Calculated properties

Q: What does DFT (r2SCAN) give for LiSrAs (lithium strontium arsenide) (P-6m2, hexagonal)?
A: The energy of formation is -1.12 eV/atom.

Task: estimate the DFT (r2SCAN) result for LiPbF$_{3}$ (lithium lead fluoride) (R3c, rhombohedral).
Answer: calculated band gap 4.85 eV

Q: What does DFT (r2SCAN) give for Ni$_{6}$PtSb (nickel platinum antimonide) (P-6m2, hexagonal)?
A: The energy of formation is -0.06 eV/atom.

When CaFeF5 (P21/c) is measured, the volume is 14.11 Å³/atom (diffraction).
Q: What does r2SCAN+U give for CaFeF$_{5}$ (calcium iron fluoride) (C2/c, monoclinic)?
A: The volume is 14.5 Å³/atom.